When Zr substituting for La in LaNi2O4 (C2/c) (1 in 4) is calculated with r²SCAN, the total magnetization of the cell is 3 μB and the largest local spin magnetic moment μ_spin is 0.418 μB.
When HfNbCN (P3m1) is calculated with PBEsol, the electronic density of states near the Fermi level (within about 0.4 eV) is 0.330 states/eV per atom.
We ran r²SCAN on a neutral phosphorus vacancy in RaCd2P2 (I4/mmm) (25-site supercell) and found that its average displacement of first-nearest-neighbor atoms away from the defect site is -0.174 angstrom and its displacement d_max of the most displaced host atom is 0.179 angstrom.
We ran BLYP on HfTiNbN3 (P3m1) (remark: doubtful: it includes the strain energy of another functional's geometry) and found that its formation enthalpy is -1.6 eV/atom.
When the (100) surface plane of ScPd4Au3 (I4/mmm) (thickness t = 10.2 Å) is calculated with PBEsol, the work function φ is 4.9 eV.
When a sheet of TiCl2 is calculated with r²SCAN, the unit-cell parameter a is 3.265 angstrom and the thickness between the outermost atoms is 3.159 angstrom.
We ran r²SCAN on a (100) slab of Ag3Sn (~9 Å slab cut parallel to the {11-20} planes of the hexagonal parent structure) and found that its work function φ is 4.3 eV.
When a (0001) slab of NiSe (~8 Å thick, outermost Se replaced by S) is calculated with HSE06, the calculated band gap is 0.0 eV.
We ran HSE06 on the (10-11) surface plane of MgBe2N2 (P-3m1) (thickness t = 6.8 Å) and found that its average nearest-neighbor distance is 1.805 angstrom, its separation of the film's two opposite outermost atomic planes is 5.413 angstrom and its minimum nearest-neighbour distance is 1.679 angstrom.
When substitutional chromium on the platinum site in PtN2 (Pa-3) (on 1 of 8 sublattice sites) is calculated with vdW-DF-cx+U (remark: doubtful: the moment doesn't fit the electron count, so bands are partly filled on this k-mesh), the total magnetization of the cell is 3.176 μB and the largest local spin magnetic moment μ_spin is 3.041 μB.
When the (010) surface plane of IrSbP (P2_1/c) (thickness t = 9.3 Å) is calculated with TPSS (remark: doubtful: it includes the strain energy of another functional's geometry), the surface energy σ is 1.3 J/m^2.
When substitutional silicon on the carbon site in a sheet of Nb2CSe2 (on 1 of 9 sublattice sites) is calculated with HSE06 (remark: doubtful: the cells may differ in a second way, such as a distortion that only some of them made, so their differences needn't come from the stated change), the electronic density of states near the Fermi level (within about 0.4 eV) is 0.122 states/eV per atom.
Experiment gives bulk CdSnO3 (Pnma) a band gap of 3.0 eV (powder). When the (010) surface of CdSnO3 (P21/m) (6.5 Å film) is calculated with SG4, the calculated E_g (direct) is 1.153 eV.
We ran HSE06 on Mg3Sc4Rh (P4/mmm) and found that its electronic density of states near the Fermi level (within about 0.2 eV) is 0.470 states/eV per atom and its largest local spin magnetic moment μ_spin is 0.150 μB.
We ran PBEsol on a neutral Ag-on-Sn antisite in Ag2SnSb (P21/m) (32-atom cell, from the pure elements) and found that its defect formation enthalpy ΔH_f is 0.4 eV.
We ran HSE06 on the (110) surface plane of La2O (P4/mmm) (thickness t = 12.8 Å) and found that its electronic density of states near the Fermi level (within about 0.2 eV) is 0.697 states/eV per atom.
We ran AM05 on a neutral indium vacancy (site 3 of 4) in In2AlPAs2 (P3m1) (48-atom supercell, referenced to the pure elements) (remark: doubtful: it includes the strain energy of another functional's geometry) and found that its defect formation enthalpy ΔH_f is 2.9 eV.
When a neutral platinum-on-phosphorus antisite in Sc6PtP2Se3 (P-1) (36-site supercell) is calculated with rev-vdW-DF2, the electronic density of states near the Fermi level (within about 0.4 eV) is 0.521 states/eV per atom.
We ran r²SCAN on Ba2Sr2CuAgSb2 (P-4m2) and found that its density is 5.396 g cm⁻³, its average nearest-neighbor distance is 3.502 angstrom, its mean Ag–neighbor distance (8 nearest neighbors) is 3.518 angstrom and its mean Cu–neighbor distance (8 nearest neighbors) is 3.501 angstrom.
When a 2D slab of Zr3SSe5 (P31m) (2-layer) is calculated with r²SCAN+D3(BJ), the cleavage energy is 0.4 J/m^2.
We ran HISS+SOC on the (11-20) surface plane of HgAlSCl (P3m1) (thickness t = 5.4 Å) (remark: doubtful: it includes the strain energy of another functional's geometry) and found that its surface energy σ is 0.2 J/m^2.
When Ti5Zn2Al (I4/mmm) is calculated with r²SCAN, the unit-cell parameter a is 3.996 angstrom, the lattice parameter c is 15.92 angstrom, the density is 5.188 g cm⁻³, the average nearest-neighbor distance is 2.796 angstrom and the minimum nearest-neighbour distance is 2.786 angstrom.
When a neutral Ba vacancy (6-fold site) in Ba3SrTa2O9 (P63/m) (30-atom cell) is calculated with LDA (remark: doubtful), the total magnetization of the cell is 2 μB.
When the (10-11) surface plane of RbBS2 (R-3c) (thickness t = 11.2 Å) is calculated with HISS+SOC, the IP is 6.0 eV.
We ran PBEsol on Pb4Sn3S7 (R3m) and found that its calculated energy separation between the highest filled and lowest empty states is 0.000 eV.
In experiments on NaSbS2 (P-1), the volume is 23.95 Å³/atom (diffraction). We ran HSE06 on monoclinic NaSbS2 (C2/c) and found that its cell volume per atom is 25 Å³ per atom.
When Te substituting for S in Pt2AgS4 (I41/amd) (1 in 16) is calculated with r²SCAN, the electronic density of states near the Fermi level (within about 0.4 eV) is 0.496 states/eV per atom.
When the (0001) surface plane of Ir3Cu2 (R-3m) (thickness t = 10.7 Å) is calculated with optB88-vdW (remark: doubtful: it includes the strain energy of another functional's geometry), the surface energy σ is 2.5 J/m^2.
We ran r²SCAN+rVV10 on a neutral iron-on-aluminum antisite in Fe4CoAl (P4/mmm) (24-atom supercell, referenced to the pure elements) and found that its defect formation enthalpy ΔH_f is 0.2 eV.
When a neutral lead-on-selenium antisite (next to 2 Cd, 1 Pb and 3 Sn) in PbCdSn2Se4 (P-1) (32-atom supercell, referenced to the pure elements) is calculated with r²SCAN, the defect formation enthalpy ΔH_f is 2.2 eV.
We ran LDA on Mg2AgGaS4 (I-42m) and found that its hole eff. mass (directional harmonic avg.) is 1.859 m_0.
We ran r²SCAN on substitutional antimony on the cadmium site (next to 3 S and 1 Se) in Mg3Cd3S2Se4 (P3m1) (on 1 of 12 sublattice sites) and found that its energy of substitution is 2.9 eV.